Simulation summary

monoclinic rubidium magnesium copper selenide RbMgCuSe2 [P2/c], on the lattice of KMgCuSe2 by GGA-PBEsol (remark: without LO-TO splitting) => highest-frequency Γ mode without LO–TO splitting 337 cm-1
Li2CuAsS4 [I-42m] by MACE-MPA-0 (machine-learned potential) (remark: without LO-TO splitting) => highest-frequency Γ mode without LO–TO splitting 358 cm-1
triclinic aluminum indium gold oxide AlIn2AuO6 [P-1] by GGA-PBEsol (remark: without LO-TO splitting) => highest-frequency Γ mode without LO–TO splitting 679 cm-1
MgV2O6 [C2/m] by GGA-PBEsol (remark: without LO-TO splitting) => highest-frequency Γ mode without LO–TO splitting 1002 cm-1 [observed: highest zone-centre phonon 922 cm⁻¹ (monoclinic brannerite-type, powder, 300 K, Raman)]